Simulation summary

| Compound | Symmetry | Case | Method | Remark | Result | measured |
|---|---|---|---|---|---|---|
| Cs2ZrCl6 | Fm-3m | (111) surface, 12.0 Å film | LDA | - | calculated energy band gap 3.6 eV | Cs2ZrCl6 (Fm-3m): optical gap 4.77 eV (nanostructure, UV-visible absorption onset) |
| Ba₂TiFeO₆ | Fm3̄m, cubic | Zr atom occupying a Ti lattice site (Zr_Ti), 1/4 substitution | PBEsol | doubtful | energy of substitution -0.9 eV | - |
| Rh₃Pt | P6₃/mmc, hexagonal | neutral vacant Rh site (Va_Rh), 24-atom supercell, Pt-rich conditions | r2SCAN | - | formation energy E_f 1.0 eV | - |
| ordered ZnSe₀.₇₅Te₀.₂₅ | I4̄2m, tetragonal | - | PBEsol | - | single-crystal elastic constant C33 84.50 GPa; single-crystal elastic constant C44 37.68 GPa; Poisson's ratio (Voigt–Reuss–Hill average) 0.306; polycrystalline longitudinal sound velocity 4.228 km/s; polycrystalline shear wave velocity 2.237 km/s; Debye temperature from elastic constants 259.6 K | - |
| cubic Li₂S | - | - | GLLB-SC | - | calculated largest gap near EF 6.015 eV; calculated ε(lowest unoccupied) − ε(highest occupied) 6.015 eV | - |
| Sc₄PdCu₂Ga | R3̄m, rhombohedral | (101̄0) surface, 4.0 Å slab | GAM | doubtful: it includes the strain energy of another functional's geometry | surface energy 1.7 J/m² | - |
| Sc₃S₄ | Cmmm, orthorhombic | - | SevenNet-0 (machine-learned potential) | - | bulk modulus B 63 GPa | - |
| PtAg5 | P-6m2 | Au substituting for Ag (site 2 of 3), 1 in 20 | PBEsol | doubtful | density of states within about 0.4 eV of the Fermi energy 0.356 states/eV per atom | - |
| TaMn₄Rh | F4̄3m, cubic | Ru atom occupying a Rh lattice site (Ru_Rh), 1/4 substitution | HSE06 | - | energy of substitution 0.1 eV | - |
| Zn₂Ga₂Al₃ | C2/m, monoclinic | (1 0 0) surface, 17.1 Å slab | BLYP | - | calculated energy band gap 0.0 eV | - |
| YbBO₃ | R3̄c, rhombohedral | neutral vacant B site (Va_B), 40 atoms per supercell | DD-PBE0 | 4f levels left out; 4f moments left out | calculated largest gap near EF 3.595 eV; calculated ε(lowest unoccupied) − ε(highest occupied) 3.315 eV; total spin magnetic moment of the cell 3 μ_B; max. atomic spin moment ms 0.762 μ_B | - |
| TiSnS₂Se₂ | Imm2, orthorhombic | (1 1 0) surface, 10.2 Å slab | PBEsol | - | ionization potential 5.8 eV | - |